First-principles data

compound, space group, case, experiment, functional, remark, result
2H-MoSe₂, -, with +3.6% equibiaxial strain applied parallel to (0001), "unstrained MoSe2 (2H, P63/mmc): band gap 1.1 eV (indirect, bulk)", HSE06@PBE, -, theoretical widest gap near the Fermi level 1.134 eV; theoretical gap between filled and empty levels 1.134 eV
ordered W₀.₂₅Mo₀.₇₅S₂, "Pmm2, No. 25", -, -, HSEsol, -, theoretical widest gap near the Fermi level 1.272 eV; theoretical gap between filled and empty levels 1.272 eV
InGa₂N₃, "R3, No. 146", "P-on-N substitution (site 1 of 4), 1 of 12 replaced", -, optB88-vdW, -, theoretical widest gap near the Fermi level 0.805 eV; theoretical gap between filled and empty levels 0.805 eV
Si₃C₅, "P4̄3m, No. 215", -, -, DFT (r2SCAN), -, theoretical widest gap near the Fermi level 1.693 eV; theoretical gap between filled and empty levels 1.693 eV
MgSnO3, R3m, "Al substituting for Sn, under +2% of biaxial strain in the (0001) plane (on the ordered crystal's own axes), 1 in 7", "MgSnO3 (phase not stated): optical gap 3.38 eV (film, direct allowed, spray-deposited from 1:1 Mg:Sn solution, annealed at 500 C, Tauc plot)", rev-vdW-DF2, -, theoretical widest gap near the Fermi level 0.443 eV; theoretical gap between filled and empty levels 0.000 eV
MgZn2Te3, Pmm2, -, -, DFT-PBE, -, theoretical widest gap near the Fermi level 1.339 eV; theoretical gap between filled and empty levels 1.339 eV
2H-WSSe, "P6₃mc, No. 186", "neutral Se-site vacancy, supercell size: 24 atoms", "WSSe (P3m1): optical gap 1.89 eV (film, 1 layer, 4 K, reflectance contrast and photoluminescence)", PBE0@PBE, -, theoretical widest gap near the Fermi level 1.575 eV; theoretical gap between filled and empty levels 1.575 eV
α-CdSO4, Pmn21, "N substituting for O (site 3 of 3), 1 in 16", -, PBE+D3, -, theoretical widest gap near the Fermi level 2.084 eV; theoretical gap between filled and empty levels 0.681 eV
Al₂SrB₂O₇, "R32, No. 155", "neutral O-site vacancy (2-fold site), supercell size: 36 atoms", -, HSE06@PBE, -, theoretical widest gap near the Fermi level 4.754 eV; theoretical gap between filled and empty levels 4.754 eV
ordered Hf₀.₅Ti₀.₅O₂, "P2₁2₁2, No. 18", "neutral Hf-site vacancy, supercell size: 24 atoms", "Hf0.5Ti0.5O2 (orthorhombic, Pbcn): optical gap 3.42 eV (film, annealed, indirect allowed transition, XPS Hf:Ti 0.38:0.62, optical absorption)", PBE0, doubtful, theoretical widest gap near the Fermi level 2.586 eV
MgZnSn2O6, R3, -, -, DFT (LDA), -, theoretical widest gap near the Fermi level 1.742 eV; theoretical gap between filled and empty levels 1.742 eV
scheelite ZrGeO₄, -, "neutral antisite Ge on the Zr sublattice, supercell size: 24 atoms", -, HSE06@PBE, -, theoretical widest gap near the Fermi level 3.530 eV; theoretical gap between filled and empty levels 3.530 eV
beta-ZrNCl, -, -, band gap 2.5 eV, HSE06@PBE, -, theoretical widest gap near the Fermi level 2.979 eV; theoretical gap between filled and empty levels 2.979 eV
wurtzite AlP, -, "Sn-on-Al substitution, 12.5% Sn doping", undoped AlP (F-43m): band gap 2.5 eV (300 K), mBJ, -, theoretical widest gap near the Fermi level 1.754 eV; theoretical gap between filled and empty levels 0.000 eV
ordered Sn₀.₂Si₀.₈C, "R3m, No. 160", "B-on-Si substitution (site 2 of 4), 1 of 12 replaced", -, DFT-PBE, -, theoretical widest gap near the Fermi level 1.227 eV; theoretical gap between filled and empty levels 0.000 eV
Al₃Ga₂InN₆, "P3m1, No. 156", "neutral antisite Ga on the Al sublattice (site 1 of 3), supercell size: 36 atoms", -, HSE06@PBE, -, theoretical widest gap near the Fermi level 2.366 eV; theoretical gap between filled and empty levels 2.366 eV